Simulation summary

* SnZrNb2O8 [Pmm2, no. 25]: SevenNet-0 (machine-learned potential) volume 12 Å³/atom
* KAgSnF6 [F-43m, no. 216]: PET-MAD-S 1.6 (machine-learned potential) volume 18 Å³/atom
* β-quartz GeO2 [P6222]: PBE+D3(BJ) volume 17 Å³/atom; vs experiment: GeO2 (P42/mnm): volume 9.22 Å³/atom (diffraction)
* Hf5Nb3 [Pm, no. 6], at 5 GPa: PET-MAD-S 1.6 (machine-learned potential) volume 20 Å³/atom
* V [Im-3m], at 10 GPa: DFT-PBE volume 13 Å³/atom; vs experiment: V (Im-3m) at ambient pressure: volume 13.83 Å³/atom (diffraction)
* zinc-blende aluminum phosphide [F-43m, no. 216]: PET-OMAD-S (machine-learned potential) volume 20 Å³/atom
* TiWN2 [R-3m, no. 166], at 1.5 GPa: DFT-PBEsol volume 10 Å³/atom
* CoCuAl2 [P4/mmm, no. 123], at 5 GPa: PET-OMat-S (machine-learned potential) volume 12 Å³/atom
* vacancy-ordered double perovskite cesium hexachloroplatinate: DFT-PBE volume 33 Å³/atom; vs experiment: volume 29.35 Å³/atom (diffraction)
* Ta6NbC7 [Immm], -2% biaxial strain in the (010) plane: DFT-PBEsol volume 11 Å³/atom
* LaNbO4 [I41/a], +1% biaxial strain in the (001) plane: DFT-r2SCAN volume 14 Å³/atom; vs experiment: unstrained LaNbO4 (C2/c): volume 13.95 Å³/atom (diffraction)
* TiVSi4 [F222]: MACE-MPA-0 (machine-learned potential) volume 13 Å³/atom